| compound | space group | method | bulk modulus [GPa] | experiment |
|---|---|---|---|---|
| 2H-MoSe2 | P6_3/mmc | vdW-DF-cx | 52 | bulk modulus 45.7 GPa (2H, high-pressure X-ray diffraction) |
| ZnCr2O4 | Fd-3m | revPBE | 166 | bulk modulus 183.1 GPa (spinel) |
| body-centered cubic Ba | - | vdW-DF3-opt2 | 10 | bulk modulus 10.3 GPa (bcc, 298 K, annealed) |
| α-Gd | - | rVV10 | 38 | bulk modulus 38.3 GPa (measurement temperature between 1 and 300 K) |
| hcp Cd | P63/mmc | optB88-vdW | 43 | bulk modulus 46.7 GPa (hcp) |
| L12 NbRh3 | - | LDA | 302 | - |
| geikielite (MgTiO3) | R-3 | r²SCAN, Reuss's bound at 300 K | 169 | bulk modulus 161 GPa (single crystal, high-pressure single-crystal X-ray diffraction) |
| gray As | - | SCAN, Reuss's bound, as under hydrostatic pressure | 20 | bulk modulus 59 GPa |
| EuPO4 | P21/c | r²SCAN+D4 | 121 | bulk modulus 127 GPa (polycrystal) |
| hcp Ru | - | LAK | 292 | bulk modulus 320.8 GPa (300 K) |
| alpha-CaF2 | - | OFR2 | 91 | bulk modulus 82.7 GPa (cubic, single crystal) |
| YAG (Y3Al5O12) | Ia-3d | RPBE | 157 | bulk modulus 185 GPa (garnet, single crystal) |